scandium yttrium nitride (Sc₂YN₃) (space group C2/m) by DFT-LDA (remark: doubtful: it includes the strain energy of another functional's geometry) -> formation energy -2.24 eV/atom
Al2PSb (space group P3m1), -1% uniaxial strain along [11-20] by GW (G₀W₀@PBE) -> calculated band gap 0.99 eV
MgZn2O3 (space group Imm2), at 10 GPa by vdW-DF-cx -> hole mass (harmonic mean over directions) 0.700 m_e
HAlO2 (space group R3m) by vdW-DF-C09 -> calculated band gap 5.90 eV
titanium platinum sulfide (TiPtS₄) (space group C2/m) by rVV10 -> formation energy -0.88 eV/atom
Hf2CS MAX phase (space group P63/mmc) by DFT-LDA -> density of states within about 0.2 eV of the Fermi level 0.156 states/eV per atom
lanthanum platinum cadmium germanide (La₂PtCdGe₂) (space group P6̄m2) by PET-OMAD-S (machine-learned potential) -> elastic constant C44 36.48 GPa
ruthenium tungsten oxide (RuWO₅) (space group Amm2) by r2SCAN meta-GGA (remark: doubtful: it includes the strain energy of another functional's geometry) -> formation energy -1.71 eV/atom
AsGa₆P₄Sb (space group Cm) by rVV10 -> hole mass (harmonic mean over directions) 0.136 m_e
Y3Sc4N7 (space group C2/m), C2/m order with 52% unlike pairs by LAK -> calculated smallest direct gap 1.249 eV
potassium rubidium chromium oxide (KRbCr₂O₃) (space group R3̄m) by vdW-DF-C09 -> net magnetic moment 0.96 μB/atom
GeN₄Si₂ (space group P2₁/m), under biaxial strain of +2% in the (001) plane by revPBE -> calculated band gap 3.26 eV
B2 AuMg by revPBE -> volume 18.5 Å³/atom; vs experiment: volume = 17.48 Å³/atom (diffraction)
tungsten molybdenum sulfide (WMoS₄) (space group P6̄m2), under uniaxial strain of +1% in the [11̄00] direction by GLLB-SC -> calculated smallest direct gap 1.795 eV; vs experiment: unstrained Mo0.5W0.5S2 (alloy, P63/mmc): smallest direct gap = 1.86 eV (300 K, A exciton transition energy, exciton binding not added)
yttrium scandium aluminum nitride (YScAlN₃) (space group Amm2), pressurized to 12 GPa by PBE0 -> calculated band gap 2.14 eV
potassium lanthanum zirconium oxide (KLaZr₂O₆) (space group Amm2) by MACE-MPA-0 (machine-learned potential) -> volume 14.7 Å³/atom
magnesium indium oxide (Mg₂In₂O₅) (space group C2/m) by SevenNet-l3i5+D3(BJ) (machine-learned potential) -> lowest optical phonon at the zone centre (negative if imaginary) 76.07 cm⁻¹
aluminum antimonide, under biaxial strain of +1.2% in the (111) plane by DFT (PBE) -> volume 30.7 Å³/atom; vs experiment: unstrained AlSb (F-43m): volume = 28.86 Å³/atom (diffraction)
SSe₃Sn₆Te₂ (space group Pm) by PET-OMAD-S (machine-learned potential) -> volume 27.3 Å³/atom
rock-salt tin telluride by PET-OMAD-S (machine-learned potential) -> longitudinal speed of sound in a polycrystal 3.315 km/s, transverse speed of sound in a polycrystal 1.815 km/s, elastic Debye temperature 191.9 K; vs experiment: longitudinal speed of sound = 3005 m/s, transverse speed of sound = 1750 m/s (ultrasonic pulse echo), Debye temperature = 132 K (cubic)
sodium mercury antimonide (NaHgSb) (space group P6₃/mmc) by DFT (PBEsol) -> lowest optical phonon at the zone centre (negative if imaginary) -58.53 cm⁻¹
1T-hafnium disulfide (space group P3̄m1) by GW (G₀W₀@PBE) -> calculated smallest direct gap 2.689 eV
HfTiO4 (space group I-4m2), at 20 GPa by vdW-DF-cx -> calculated band gap 2.07 eV; vs experiment: HfTiO4 (orthorhombic, Pbcn): optical gap = 3.42 eV (film, annealed, indirect allowed transition, XPS Hf:Ti 0.38:0.62, optical absorption)
B₄GaP₅ (space group Cm), under biaxial strain of +1.2% in the (001) plane by PBE+D3(BJ) -> calculated band gap 0.59 eV
platinum(II) oxide (space group P4₂/mmc) by DFT (PBEsol) -> volume 12.7 Å³/atom; vs experiment: volume = 12.34 Å³/atom (diffraction)
SbVSe4 (space group P-6m2), +1% biaxial strain in the (0001) plane by PBE+D3(BJ) -> net magnetic moment 0.15 μB/atom
ZnTiIr2 (space group Fm-3m) by DFT (PBE) -> lowest optical phonon at the zone centre (negative if imaginary) 160.5 cm⁻¹
Ge₂N₄Si (space group Cc), under uniaxial strain of -2% in the [010] direction by r2SCAN meta-GGA (remark: without LO-TO splitting) -> highest zone-center phonon frequency 921 cm-1
HfO₈Si₂Ti (space group I4̄m2) by DFT (PBE) -> formation energy -2.93 eV/atom
BFe₆NZn₂ (space group P4/mmm) by HSE06 hybrid DFT -> net magnetic moment 1.52 μB/atom
NiCu3As2 (space group P-4m2) by SCAN -> density of states within about 0.2 eV of the Fermi level 0.378 states/eV per atom
CNTa₂W₂ (space group P2/m), under uniaxial strain of +1.5% in the [100] direction by r2SCAN meta-GGA -> density of states within about 0.2 eV of the Fermi level 0.433 states/eV per atom, energy relative to the unstrained cell 2.069 meV/atom, uniaxial stress, positive in tension 3.869 GPa